Calculated properties

Pt₃Sn in I4/mmm
functional: r²SCAN
volume: 16.4 Å3/atom
observed: Pt3Sn (Pm-3m): volume 16.00 Å³/atom (diffraction)

Ni3Zn/Cu/Ni(111) at +2% strain, 150 °C
functional: PBE
energy of the most favorable exchange with the second layer: -0.28 eV
energy of CO adsorption: -2.31 eV
ν(C–O) of atop CO: 2033 cm⁻¹
θ_CO: 0.50 ML